1. Li2VSe2 [P-4m2], spins alternating (110) planes: DFT (PBEsol) magnetic moment 0.00 μB per atom
2. KCrAs2O7 [C2]: DFT (PBEsol) magnetic moment 0.27 μB per atom
3. VZr2Se6 [P-3m1, #164]: r2SCAN+rVV10 magnetic moment 0.12 μB per atom
4. vanadium dioxide [Pnma, #62], sheared by +3.6% between the [100] and [001] axes: DFT (PBEsol) magnetic moment 0.33 μB per atom
5. Co6TiSiGe5 [P6mm, #183]: DFT (PBEsol) magnetic moment 0.02 μB per atom
6. Fe13Co3 [P4/mmm, #123]: DFT (PBE) magnetic moment 2.32 μB per atom
7. PtMn3 [Pm-3m, #221]: DFT-LDA (remark: not the ground state) magnetic moment 0.26 μB per atom
8. Fe3Co2Cu7 [P-4m2, #115], P = 8 GPa: DFT (PBEsol) magnetic moment 0.94 μB per atom
9. HfCo2 [Fd-3m, #227]: DFT-LDA magnetic moment 0.00 μB per atom
10. CuFeOTe [P3m1, #156]: DFT (PBE) (remark: not the ground state) magnetic moment 1.01 μB per atom
11. MnCo3 [P4/mmm], +2% biaxial strain in the (001) plane: revPBE magnetic moment 2.17 μB per atom [experiment: unstrained Co0.75Mn0.25 (alloy, Fm-3m): saturation moment per atom 0.5 μB (magnetisation)]
12. ordered MnSe0.75Te0.25 [Pmm2, #25]: r2SCAN meta-GGA magnetic moment 0.00 μB per atom
13. FeIrPdNi [Pmmm, #47]: DFT (PBE) magnetic moment 1.21 μB per atom
14. In2Co3Ni3C2 [P-4m2, #115]: DFT (PBEsol) magnetic moment 0.03 μB per atom
15. RhCo4 [I4/mmm, #139]: DFT (PBE) magnetic moment 1.43 μB per atom
16. RbMn2F5 [Imma, #74]: r2SCAN meta-GGA magnetic moment 0.00 μB per atom